Within LC-ωPBE, zircon (O4SiZr) (+3% biaxial strain in the (110) plane) is found to have a calculated electronic band gap of 12.0 eV. When unstrained O4SiZr (I41/amd) is measured, the band gap is 7.1 eV (estimate from synchrotron-excited luminescence spectra). 6R-I2Pb was studied in DFT-LDA, where its calculated Eg^dir equals 1.924 eV. In the lab, I2Pb (P-3m1) shows a band gap of 2.4 eV (approximate). Within r²SCAN, AsCdP in C2, no. 5 is found to have a mean atomic volume of 24 Å³/atom. Within OFR2, AuO2Sc in R-3m, no. 166 is found to have a hole eff. mass (directional harmonic avg.) of 0.386 mₑ. Ag4CsKRb2Se4 in C2/m, no. 12 was studied in r²SCAN, where its electron effective mass equals 0.10 mₑ. Within r²SCAN, MoNb2W in F-43m, no. 216 is found to have a bulk elastic modulus of 236 GPa. Within GGA-PBEsol, chalcopyrite LiInTe2 in I-42d (remark: without LO-TO splitting) is found to have a highest optical phonon frequency at Γ of 329 cm⁻¹. Within r²SCAN, MgMoBr6 in R-3 is found to have a ΔHf of -1.1 eV atom⁻¹.